First-principles data

[r2SCAN+rVV10] ZrCl4 (zirconium tetrachloride) [Pca2_1]: atomic volume = 27.1 Å³/atom [observed: ZrCl4 (P2/c): volume = 27.82 Å³/atom (diffraction)]